compound; symmetry; case; method; remark; elastic-constant Debye temperature T_D [K]; measured
monoclinic KHSe; P21/m; on the lattice of RbHSe; DFT (r2SCAN); -; 150.4; -
CuMoO4-III; P-1; -; DFT (r2SCAN); not the ground state; 457.6; -
tetragonal In2CS; I-42d; -; DFT (r2SCAN); -; 326.1; -
MnP-type PdGe; Pnma; -; hybrid DFT (HSE06); -; 309.6; Debye temperature 299 K (orthorhombic MnP-type, ceramic, calorimetric, low-temperature specific heat fit below 6 K)
tetragonal Ba4PTe2Br; I4/mmm; -; DFT (r2SCAN); -; 183.5; -
BaZrP2; R-3m; -; DFT (PBEsol); -; 341.4; -
Ta6W5Al; Immm; -; DFT (PBEsol); -; 313.3; -
cubic CsZnF3; Pm-3m; -; MACE-MPA-0 (machine-learned potential); -; 314.9; -
tetragonal PdNi2Sn; P4/mmm; -; DFT (r2SCAN); -; 376.6; -
rhombohedral Mg2GaN; R-3m; -; DFT (PBEsol); -; 411.7; -
VAs2; I4/mmm; -; hybrid DFT (HSE06); -; 434.0; -
rhombohedral CeNF; R-3m; on the lattice of ThNF; hybrid DFT (HSE06); -; 252.8; -
monoclinic Cs4HClBr2; P2/m; -; DFT (r2SCAN); -; 120.1; -
orthorhombic Sr2ZnSb2; Cmc21; -; DFT (PBEsol); -; 209.5; Sr2ZnSb2 (P63/mmc): Debye temperature 227 K (polycrystal, from elastic constants, from room-temperature ultrasonic sound velocities)
tetragonal SrAg2Te2; I4/mmm; -; MACE-MPA-0 (machine-learned potential); -; 127.1; -
HfZrPtCo; F-43m; -; DFT (r2SCAN); -; 249.8; -
LiYbTe2; R-3m; -; DFT (PBEsol); -; 207.2; -
YSi3; Cmcm; at 2 GPa; DFT (r2SCAN); -; 527.7; -
orthorhombic ordered AlP0.5As0.5; Pmn21; -; GFN1-xTB (tight binding); -; 390.2; -
orthorhombic Hf2NbTl; Cmcm; -; DFT (PBEsol); -; 228.9; -
V2Al; I4/mmm; on the lattice of Nb2Al; DFT (PBEsol); -; 430.5; -
tetragonal TiAg; I41/amd; -; PET-OMat-S (machine-learned potential); -; 307.0; -
hexagonal Ag2UF6; P-62m; -; PBEsol+U; -; 168.6; -
Ti5In3; Cmmm; -; DFT (PBEsol); -; 335.8; -